First-principles data

Task: estimate the r²SCAN result for Cu$_{4}$In$_{2}$ScTi [P4/mmm].
Answer: volume 15.5 Å³/atom

Q: What does r²SCAN give for Au$_{4}$Cu$_{7}$Ge [P-1]?
A: The volume is 14.4 Å³/atom.

Q: What does r²SCAN give for AgMg2AlS4 [I-42m]?
A: The volume is 22.0 Å³/atom.

Q: What does r2SCAN+rVV10 give for Ag$_{2}$Br$_{8}$IrRb [P-1]?
A: The volume is 28.8 Å³/atom.

Q: What does r²SCAN give for HfMo$_{4}$ [C2/m]?
A: The volume is 16.6 Å³/atom.

Q: What does r²SCAN give for Li$_{2}$O$_{4}$PbZn [P2/m]?
A: The volume is 10.6 Å³/atom.

Q: What does r²SCAN give for LaCo2Al5 [Immm]?
A: The volume is 16.9 Å³/atom.

Q: What does r²SCAN give for Cu$_{2}$MgSc [P4/mmm]?
A: The volume is 16.2 Å³/atom.

Task: estimate the r2SCAN+rVV10 result for Br$_{11}$InPb$_{5}$ [C2/m].
Answer: volume 33.2 Å³/atom

Task: estimate the r²SCAN result for SiTi$_{5}$ [R32].
Answer: volume 16.2 Å³/atom

Task: estimate the r²SCAN result for Ca2Al3O6F [P-1].
Answer: volume 12.5 Å³/atom

Q: What does r²SCAN give for Nb$_{5}$Zn [Cmmm]?
A: The volume is 17.4 Å³/atom.

Q: What does r2SCAN+rVV10 give for C$_{2}$H$_{8}$INS [P2$_{1}$/c]?
A: The volume is 11.9 Å³/atom.
Measurements on it find a volume of 11.91 Å³/atom (150 K, diffraction).

Q: What does r2SCAN+rVV10 give for AlLa$_{3}$Se$_{7}$Ti [P6$_{3}$]?
A: The volume is 25.7 Å³/atom.

Task: estimate the r2SCAN+rVV10 result for Cl$_{7}$CsSn$_{2}$Tl$_{2}$ [Imm2].
Answer: volume 33.8 Å³/atom

Q: What does r²SCAN give for ThTiSi3 [P63/mmc]?
A: The volume is 18.6 Å³/atom.

Task: estimate the r²SCAN result for In$_{3}$Ti$_{2}$Zr$_{3}$ [P6$_{3}$/mcm].
Answer: volume 21.3 Å³/atom

Task: estimate the r²SCAN result for Pt$_{2}$RhSb [P4/mmm].
Answer: volume 16.1 Å³/atom

Q: What does r2SCAN+rVV10 give for Br$_{5}$Rb$_{6}$ [C2/m]?
A: The volume is 44.1 Å³/atom.

Task: estimate the r2SCAN+rVV10 result for K$_{2}$P$_{2}$S$_{7}$V [C2/m].
Answer: volume 24.3 Å³/atom

Q: What does r²SCAN give for LaRhSi$_{2}$ [Pnma]?
A: The volume is 19.1 Å³/atom.

Task: estimate the r²SCAN result for Ba$_{2}$Pd$_{6}$SbTe [C2/m].
Answer: volume 24.1 Å³/atom

Task: estimate the r²SCAN result for InMgNi [Fddd].
Answer: volume 17.1 Å³/atom

Task: estimate the r2SCAN+U result for Ca$_{2}$CdNpO$_{6}$ [R3].
Answer: volume 14.3 Å³/atom